First-principles data

- Sc6As2PSe3 (C2/m), uniaxial strain ε = +1.2% along [100]: HSE03 volume 20.0 Å³/atom
- NiPt5Cu4Ga2 (C2/m), at 8 gigapascals: PBEsol (remark: without LO-TO splitting) highest zone-center phonon frequency 263 cm-1
- K2BaMgP2 (P-4m2): PET-MAD-S 1.6 (machine-learned potential) formation energy -0.67 eV/atom
- TaPO5 (P4/nmm): PBEsol computed band gap 3.82 eV
- CrFe2Rh (I4/mmm): vdW-DF-cx+SOC (remark: doubtful) density of states within about 0.2 eV of the Fermi level 1.274 states/eV per atom, largest spin moment on one atom 2.032 μB, largest orbital moment on one atom, in size 0.050 μB
- MgY2ScC (P4/mmm): PET-MAD-S 1.6 (machine-learned potential) shear modulus (Hill average) 53.78 GPa, Young's modulus (Hill average) 130.9 GPa, elastic constant C11 155.8 GPa, elastic constant C12 21.75 GPa, elastic constant C13 45.56 GPa, elastic constant C33 159.7 GPa
- LaPt4Pd (P-6m2): PET-MAD-S 1.6 (machine-learned potential) volume 18.6 Å³/atom
- CaPbTe2 (R-3m): rMS-RPBEl formation energy -1.01 eV/atom
- SrPbFeNbO6 (F-43m): HSE06 (remark: not the ground state) mean distance from Pb to its 12 nearest neighbours 2.814 Å
- GaBiO4 (Cmmm): PBEsol+D3(BJ) volume 11.8 Å³/atom
- Hg4SSe3 (P3m1): r2SCAN density 7.753 g/cm³, lattice constant a 4.325 Å, mean distance from the Hg site to its 4 nearest neighbours 2.652 Å
- AgAl2S3I (Cm): HSE06 (remark: without LO-TO splitting) highest zone-center phonon frequency 465 cm-1
- HgBiP (R3m): PBEsol volume 26.2 Å³/atom
- Rb2NaNbO4 (I-42m): HSE06 elastic constant C33 80.43 GPa, elastic constant C44 2.64 GPa, Poisson's ratio (Hill average) 0.402
- Ba2AuCu (Fm-3m): AM05 (remark: doubtful) mean Fermi velocity 4.635 10⁵ m/s
- ZrTa2PdZn2 (I4mm): PET-MAD-S 1.6 (machine-learned potential) volume 16.7 Å³/atom
- ZnHgTe2 (P3m1): rev-vdW-DF2 formation energy -0.23 eV/atom
- Heusler MnFe2Si, sheared by +2.4% between the [110] and [001] axes: r2SCAN density of states within about 0.2 eV of the Fermi level 0.912 states/eV per atom, mean Fermi velocity 1.544 10⁵ m/s, spin polarisation near the Fermi level 99.31 %, largest spin moment on one atom 2.837 μB, energy relative to the unstrained cell 3.762 meV/atom, shear stress 4.703 GPa
- tetragonal WO3 (P4/ncc), uniaxial strain ε = +3% along [110]: r2SCAN lattice constant a 5.342 Å, lattice constant c 7.884 Å, density 6.845 g/cm³, mean distance to the nearest neighbour 1.825 Å, longest distance from O to its first shell of neighbours 1.918 Å, mean transverse strain 0.431 %; vs lab value: unstrained WO3 (P4/ncc): a = 5.288, c = 7.863 Å (diffraction); unstrained WO3 (monoclinic, P21/c): density 7.2 g/cm³
- BaSr2Pb3Se5S (P1): PBEsol static dielectric constant 28.0
- Ba2BiInS5 (Cmc21): PET-MAD-S 1.6 (machine-learned potential) lowest optical phonon at the zone centre (negative if imaginary) 34.00 cm⁻¹
- Sr2CuAg (P4/mmm): PBEsol (remark: without LO-TO splitting) highest zone-center phonon frequency 129 cm-1
- Co2N (Pnnm), under biaxial strain of +1.6% in the (001) plane: r2SCAN lattice constant a 4.269 Å, lattice constant b 4.626 Å, lattice constant c 2.746 Å, density 8.075 g/cm³, mean distance to the nearest neighbour 1.881 Å, shortest distance from Co to its first shell of neighbours 1.881 Å; vs lab value: Co2N (Pnnm): a = 4.344, b = 4.606, c = 2.853 Å (diffraction, on the paper's own axes); unstrained Co2N (Pnnm): density 7.66 g/cm³ (X-ray density)
- KGdPo2 (P63/mmc): SCAN+rVV10 largest spin moment on one atom 6.904 μB